First-principles data

RPBE gives TiZrSn2O6 (R3m, No. 160) (remark: doubtful: it includes the strain energy of another functional's geometry) a structural energy difference relative to the P4/mmm form of -99.92 meV/atom.
DFT (r2SCAN) gives Sn2Cu2Th (P4/nmm, No. 129) (+2% biaxial strain in the (001) plane) a V/N of 21.1 Å³/atom.
DFT-PBE gives Sn6Pt4CoMg4 (R3m, No. 160) a V/N of 21.2 Å³/atom.
DFT-PBE gives hafnium nitride (HfN) (P63/mmc, No. 194) (at 10 GPa) a V/N of 11.2 Å³/atom. In the lab, HfN (Fm-3m) at ambient pressure shows a volume of 11.53 Å³/atom (diffraction).
DFT-PBEsol predicts that MoHfN2O2 (C2/m, No. 12) has a formation energy of -1.69 eV per atom.
PBE0@PBE gives Mg2SnGeO4 (Cm) a computed direct gap Eg,dir of 3.948 eV.
DFT-PBEsol gives lead selenide (PbSe) (Fm-3m, No. 225) (on the lattice of SnSe) a shear modulus (VRH average) of 34.87 GPa, a Hill-averaged Young's modulus of 90.61 GPa, an elastic stiffness coefficient c11 of 195.1 GPa, an elastic stiffness coefficient c12 of 15.35 GPa, an elastic stiffness coefficient c44 of 16.18 GPa and a Poisson's ratio (Voigt–Reuss–Hill average) of 0.299. Experimentally, unstrained PbSe (Fm-3m) has a shear modulus of 25.4 GPa, a Young's modulus of 64.3 GPa (polycrystal, PECS sintered, resonant ultrasound spectroscopy), a C12 of 19.3 GPa (300 K) and a Poisson's ratio of 0.29 (300 K, from measured sound speeds, ultrasonic pulse-echo). Experimentally, unstrained PbSe (cubic, Fm-3m) has a C11 of 124 GPa and a C44 of 15.53 GPa (single crystal, 298 K).
DFT-PBE gives Ge3Si3N8 (R3, No. 146) (-1.2% biaxial strain in the (0001) plane) a V/N of 10.5 Å³/atom.